{"formula": "HfSeTe", "case": "2D slab, +3% biaxial strain in its plane", "xc": "PET-OMat-S (machine-learned potential)", "lowest optical phonon at the zone centre (negative if imaginary) [cm⁻¹]": 62.46}
{"formula": "CsTlTiCl6", "sg": "P3m1", "xc": "DFT-PBEsol", "volume [Å³/atom]": 27.8}
{"formula": "InAlP₂", "sg": "P4̄m2", "case": "+2% biaxial strain in the (001) plane, other dimensions held", "xc": "WC", "calculated band gap [eV]": 1.27, "measured": "In0.5Al0.5P (zincblende random alloy, F-43m): smallest direct gap 2.6 eV (film, low-temperature optical absorption)"}
{"formula": "Tl₂LiInCl₆", "sg": "P3̄m1", "case": "at 2 GPa", "xc": "DFT-PBE", "lattice constant a [Å]": 6.929, "lattice constant c [Å]": 6.059, "density [g/cm³]": 4.898, "mean distance to the nearest neighbour [Å]": 2.710, "shortest distance from In to its first shell of neighbours [Å]": 2.519, "longest distance from In to its first shell of neighbours [Å]": 2.519}
{"formula": "BaPbAl4Te8", "sg": "P422", "case": "-1.5% biaxial strain in the (001) plane", "xc": "DFT-PBE", "energy relative to the unstrained cell [meV/atom]": 2.269, "mean in-plane stress, positive in tension [GPa]": -0.710}
{"formula": "W₄TiN₅", "sg": "I4/m", "case": "at 3 GPa", "xc": "DFT (r2SCAN)", "volume [Å³/atom]": 10.2}
{"formula": "La2FeAlO6", "sg": "Fm-3m", "xc": "MACE-MPA-0 (machine-learned potential)", "longitudinal speed of sound in a polycrystal [km/s]": 6.710, "transverse speed of sound in a polycrystal [km/s]": 3.874, "elastic Debye temperature [K]": 565.1}
{"formula": "FeNiP", "sg": "Pm", "case": "-1% biaxial strain in the (010) plane", "xc": "PET-OMat-S (machine-learned potential)", "energy relative to the unstrained cell [meV/atom]": 2.017, "mean in-plane stress, positive in tension [GPa]": -2.895}
{"formula": "LaRh₂Ge₂", "sg": "I4/mmm", "xc": "DFT (r2SCAN)", "density of states within about 0.2 eV of the Fermi level [states/eV per atom]": 0.486}
{"formula": "Mn2CoPtNi12", "sg": "I4/mmm", "xc": "PET-OMat-S (machine-learned potential)", "bulk modulus [GPa]": 186}
{"formula": "Ga₃AlP₄", "sg": "Amm2", "case": "at 1.5 GPa", "xc": "DFT-PBEsol", "remark": "doubtful", "mean electron effective mass [m_e]": 0.42}
{"formula": "Zr₂N₂O", "sg": "I4/mmm", "case": "at 3 GPa", "xc": "DFT-PBEsol", "remark": "without LO-TO splitting", "highest zone-center phonon frequency [cm-1]": 782}
{"formula": "V5CN4", "sg": "R-3m", "case": "at 9 GPa", "xc": "DFT-PBEsol", "volume [Å³/atom]": 8.3}
{"formula": "VNbO₄", "sg": "Cmmm", "case": "spins ferromagnetic", "xc": "HSE03", "net magnetic moment [μB/atom]": 0.33}
{"formula": "L12 YAl₃", "xc": "PET-OMat-S (machine-learned potential)", "formation energy [eV/atom]": -0.41, "measured": "YAl3 (P63/mmc): formation enthalpy -185.6 kJ/mol (Calvet calorimetry)"}
{"formula": "In₄Ga₃P₅As₂", "sg": "R3m", "xc": "PET-OMAD-S (machine-learned potential)", "formation energy [eV/atom]": -0.25}
{"formula": "Cu₂GaVSe₄", "sg": "I4̄", "xc": "PBE+U", "calculated band gap [eV]": 1.18}
{"formula": "Cd4SeTe3", "sg": "R3m", "xc": "SevenNet-0 (machine-learned potential)", "energy relative to the Cm structure [meV/atom]": 2.08}
{"formula": "AgAuRe₂O₈", "sg": "I4̄", "xc": "DFT-PBEsol", "remark": "doubtful", "hole mass (harmonic mean over directions) [m_e]": 2.287}
{"formula": "La₂PtSiO₆", "sg": "P4/mmm", "xc": "SevenNet-0 (machine-learned potential)", "lowest optical phonon at the zone centre (negative if imaginary) [cm⁻¹]": -256.7}
{"formula": "CuSnO₂", "case": "2D slab, +1% uniaxial strain along a shortest lattice vector", "xc": "DFT-PBE", "calculated band gap [eV]": 0.00}
{"formula": "W₂AuAl₅", "sg": "P4/mmm", "case": "+1% biaxial strain in the (001) plane", "xc": "optB88-vdW", "calculated band gap [eV]": 0.00}
{"formula": "GaBNP", "sg": "Pm", "case": "on the lattice of AlBNP", "xc": "PBE+SOC", "density of states within about 0.2 eV of the Fermi level [states/eV per atom]": 0.088}
{"formula": "Li₂HfWO₆", "sg": "R3", "xc": "PET-OMat-S (machine-learned potential)", "remark": "without LO-TO splitting", "highest zone-center phonon frequency [cm-1]": 864}